First-principles data

[r2SCAN meta-GGA] Ba₂ZrSi₂O₈ (space group P4bm): mean atomic volume = 15.3 A^3/atom
[GGA-PBE] Li2B2Se5 (space group Cmcm): mean atomic volume = 24.3 A^3/atom; vs measured: Li2B2Se5 (C2/c): volume = 18.25 Å³/atom (diffraction)
[r2SCAN+rVV10] CsAuO (space group I4/mmm): mean atomic volume = 26.0 A^3/atom; vs measured: volume = 26.54 Å³/atom (diffraction)
[GGA-PBE] La2Mn2Si2C (space group C2/m): mean atomic volume = 18.2 A^3/atom
[GGA-PBE] K2Ni3Te4 (space group Fmmm): ρ_calc = 4.87 g/cm^3, energy above the lowest-energy combination of other phases = 29 meV atom⁻¹, cohesive energy (E_coh) = 3.29 eV per atom
[r2SCAN meta-GGA] Na₃W₄O₁₃ (sodium tungsten oxide) (space group I4/mmm): ρ_calc = 6.93 g/cm^3, cohesive energy (E_coh) = 5.90 eV per atom, density of states at the Fermi level = 0.058 per eV per atom
[PBEsol+DMFT at 600 K with a fixed double counting, paramagnetic] intermetallic Mn₂Be₁₇ (space group R3̄m), double counting: fixed, kelvin: 600: E_g (DMFT, paramagnetic) = 0.0 eV, m*/m_band (DMFT) = 2.9, γ per formula unit (DMFT) = 87.0 mJ/(mol K²), maximum persistent local moment μ_loc (one Cartesian component, paramagnetic DMFT) = 1.6 Bohr magnetons, maximum instantaneous local moment along a single axis (DMFT) = 2.40 Bohr magnetons
[r2SCAN+rVV10] LiLaTe2 (space group I41/amd): ΔH_f = -1.57 eV per atom
[r2SCAN meta-GGA] intermetallic TlPb₂Bi (space group I4̄m2): net magnetization = 0.00 μB per atom
[r2SCAN+U] La4Cr3O6I6 (space group Pm): ΔH_f = -2.37 eV per atom
[r2SCAN+U] α-Al2O3 (space group R-3c): net magnetization = 0.00 μB per atom
[HSE06 hybrid DFT] BaAu₂O₄ (barium gold oxide) (space group Cmmm): computed E_gap = 3.09 eV
[r2SCAN meta-GGA] Ba₂CuPdO₄ (barium copper palladium oxide) (space group Imma): mean atomic volume = 19.2 A^3/atom
[G0W0 with the Bethe-Salpeter equation (from r2SCAN)] SrHf(BO₃)₂ (space group R3̄) (remark: estimated for the indirect exciton, with the direct one at 7.06 eV): computed optical energy gap from BSE on top of G0W0 = 6.96 eV
[r2SCAN+rVV10] SmBiTe (space group P4/nmm): ρ_calc = 8.86 g/cm^3, energy above the lowest-energy combination of other phases = -63 meV atom⁻¹, density of states at the Fermi level = 0.14 per eV per atom
[r2SCAN meta-GGA] intermetallic YNiTl₂ (space group Cmcm): mean atomic volume = 21.5 A^3/atom
[GGA-PBE] UHfTe₃ (uranium hafnium telluride) (space group Cmcm): mean atomic volume = 29.4 A^3/atom
[r2SCAN meta-GGA] NaLaTe₄ (sodium lanthanum telluride) (space group P4/nbm): ΔH_f = -1.11 eV per atom
[r2SCAN+U] Fe5(OH)3F7 (space group Cm): ρ_calc = 4.05 g/cm^3, energy above the lowest-energy combination of other phases = 5 meV atom⁻¹
[HSE06 hybrid DFT] Li₅Mg₃MoO₈F (space group P31m): computed minimum vertical gap between the valence and conduction bands = 4.00 eV
[GGA-PBE] ScNiAs (scandium nickel arsenide) (space group Pnma): net magnetization = 0.00 μB per atom
[HSE06 hybrid DFT] Mg₄P₂Te (space group R3̄m): mean atomic volume = 21.2 A^3/atom
[r2SCAN meta-GGA] rubidium hexafluorobismuthate (RbBiF₆) (space group R3̄): ΔH_f = -2.37 eV per atom
[GGA-PBE] Cs₂LiInSb₂ (cesium lithium indium antimonide) (space group Ibam): net magnetization = 0.00 μB per atom
[HSE06 hybrid DFT] LaOS (space group Cmce): computed E_gap = 2.44 eV; vs measured: band gap = 2.56 eV (powder, diffuse reflectance)
[GGA-PBE] Ta₅Os₂B₄ (tantalum osmium boride) (space group Immm): mean atomic volume = 12.5 A^3/atom
[GGA-PBE] NiHfTa₂O₈ (nickel hafnium tantalum oxide) (space group P2): energy above the lowest-energy combination of other phases = 55 meV atom⁻¹, cohesive energy (E_coh) = 6.97 eV per atom
[r2SCAN meta-GGA] TmRh₆As₄ (thulium rhodium arsenide) (space group P6̄m2): mean atomic volume = 15.4 A^3/atom
[r2SCAN meta-GGA] intermetallic Eu₂NiRh (space group Amm2): net magnetization = 3.44 μB per atom
[r2SCAN+D3] EuS₃ (europium sulfide) (space group P4̄2₁m): net magnetization = 1.75 μB per atom
[r2SCAN meta-GGA] alpha-caesium tin bromide: r2SCAN electronic dielectric constant = 6.84
[GGA-PBE] Ti₉S₁₀ (titanium sulfide) (space group P6̄m2): net magnetization = 0.00 μB per atom